How well do first-principles methods describe GdPt2Si2 (P4/nmm)?

Lattice constant c: calculated: PBEsol 9.792 Å; PBE+U 9.839 Å | lab: 9.813 Å (diffraction)
Lattice constant a: calculated: PBEsol 4.171 Å; PBE+U 4.235 Å | lab: 4.183 Å (diffraction)
Volume: calculated: MACE-MPA-0 (machine-learned potential) 17.62 Å³/atom; PBEsol 17.04 Å³/atom; r2SCAN 17.33 Å³/atom; PBE 17.62 Å³/atom; PBE+U 17.65 Å³/atom; r2SCAN+rVV10 17.17 Å³/atom | lab: 17.17 Å³/atom (diffraction)